First-principles data

Re2Al (I4/mmm, no. 139)
functional: BEEF-vdW
unit cell dimension a: 3.001 Å
unit-cell parameter c: 9.641 Å
experiment: a = 2.98, c = 9.58 Å (powder)

β-KBiSe2
functional: AM05
unit cell dimension a: 4.259 Å
unit-cell parameter c: 23.078 Å
experiment: a = 4.264, c = 23.029 Å (298 K, synchrotron powder diffraction)

Hg2SO4 (P2/c, no. 13)
functional: SCAN
ΔE_f: -1.1 eV per atom
experiment: formation enthalpy -741.99 kJ/mol (298 K)

NaInSe2 (R-3m)
functional: rVV10
average volume per atom: 25 A^3/atom
experiment: volume 23.79 Å³/atom (diffraction)

Sr2SnSe5 (P21212, no. 18)
functional: GGA-PBEsol
unit cell dimension a: 12.031 Å
lattice parameter b: 16.385 Å
unit-cell parameter c: 8.528 Å
experiment: a = 12.028, b = 16.541, c = 8.611 Å (293 K, diffraction, on the paper's own axes)

InSb2S4Cl (C2/m, no. 12)
functional: optB88-vdW
ΔE_f: -0.6 eV per atom

A15 V3Sn
functional: vdW-DF2
ΔE_f: 0.1 eV per atom
experiment: formation enthalpy -66.9 kJ/mol (cubic, 298 K)

Li2Pt3B (P4332, no. 212)
functional: revPBE
ΔE_f: -0.6 eV per atom

rock-salt CsF (Fm-3m)
functional: PBEsol, Reuss's bound at 300 K, on the crystal relaxed again in that
incompressibility: 22 GPa
experiment: bulk modulus 25 GPa (295 K, average of room-temperature measurements in Landolt-Börnstein)

LiYF4 (I41/a)
functional: BLYP
unit cell dimension a: 5.260 Å
unit-cell parameter c: 10.912 Å
experiment: a = 5.175, c = 10.74 Å (scheelite type)

beta-Ga2O3 (C2/m, no. 12)
functional: r²SCAN+D3
shear modulus of a randomly oriented polycrystal: 80.3 GPa
Young's modulus of a randomly oriented polycrystal: 210 GPa
aggregate Poisson's ratio: 0.310
elastic stiffness constant C11: 246 GPa
elastic stiffness constant C12: 127 GPa
elastic stiffness constant C13: 142 GPa
experiment: shear modulus 79.9 GPa (single crystal, resonant ultrasound spectroscopy), Young's modulus 228 GPa (β, Voigt average from measured single-crystal stiffnesses), Poisson's ratio 0.295 (β, Voigt average from measured single-crystal stiffnesses)

spinel CuRh2S4 (Fd-3m, no. 227)
functional: GGA-PBE
ΔE_f: -0.5 eV per atom